hexagonal Y4InN3 in P6_3/mmc, hexagonal (spin-orbit: if heavy) was studied in anisotropic Eliashberg theory in r2SCAN, where its anisotropic Eliashberg Tc (r2SCAN, with any spin-orbit correction) equals 2.4 K.
The (11-21) surface of InPb2Bi in P-6m2 was studied in r2SCAN+rVV10, where its surface energy σ equals 0.47 J/m².
monoclinic lithium metavanadate in C2/c, monoclinic was studied in HSE06, where its theoretical smallest direct gap equals 4.74 eV. Experiment gives LiVO3 (C2/c) a band gap of 3.1 eV (powder, 295 K, diffuse reflectance).
Within r²SCAN, monoclinic TlInF6 in P2_1/m, monoclinic is found to have a formation energy from the elements of -2.39 eV per atom.
A (01-14) slab of trigonal AgZn7Al4 in P-3m1, trigonal was studied in r²SCAN, where its vacuum work function equals 4.16 eV.
Within r2SCAN+rVV10 with the gap of HSE06, with independent particles, rhombohedral ScInSe2 in R-3m, rhombohedral is found to have an extinction coefficient k of the film at 365 nm of 1.63 and a refractive index n of the film at 365 nm of 4.26.
trigonal Na2Li2Cu3Ge2C6 in P-3m1, trigonal was studied in PBEsol, where its cell volume per atom equals 14.0 A^3/atom.
Within r²SCAN, hexagonal Zr3Nb2Ir3 in P6_3/mcm, hexagonal is found to have an elastic shear modulus of 70 GPa and an E-modulus of 187 GPa.
Within r2SCAN+rVV10, tetragonal AgGaAl2Sb2Te2 in P-4m2, tetragonal is found to have a cell volume per atom of 29.6 A^3/atom.
Within derived from AMSET without the carriers' screening of phonons (r2SCAN's bands fitted to HSE06's, with spin-orbit coupling), and from the phonons' Boltzmann equation (r2SCAN+rVV10), cubic ordered In0.875Ga0.125P in F-43m, cubic is found to have a dimensionless figure of merit at 300 K, optimised over hole concentration, using the computed phonon thermal conductivity of 0.01.
Within r²SCAN, monoclinic Fe4Te5 in P2/c, monoclinic is found to have a ρ of 5.50 g/cm3, an energy relative to competing phases of -7 meV/atom and an E_coh of 3.46 eV per atom.
monoclinic Ag2InGaTe2Se2 in C2, monoclinic (temperature: 300) was studied in Boltzmann equation in PET-MAD, on a structure that the potential relaxed and DFT didn't, where its relative coherence contribution to the lattice thermal conductivity at 300 K (BTE, machine-learned potential) equals 10.41 %, its 4-phonon scattering normalised by total scattering for heat-transporting modes at 300 K (phonon Boltzmann equation, MLFF) equals 23.8 %, its thermal-conductivity-weighted median phonon mean free path at 300 K from the BTE with a machine-learning interatomic potential equals 25.3 nm, its BTE-calculated a-axis lattice thermal conductivity κL at T = 300 K using a machine learning potential (MLP) equals 0.85 W/mK, its MLIP-based phonon thermal conductivity in the b direction at 300 K from Boltzmann transport theory equals 0.86 W/mK and its lattice thermal conductivity along the c axis at 300 K (BTE, MLIP) equals 0.99 W/mK.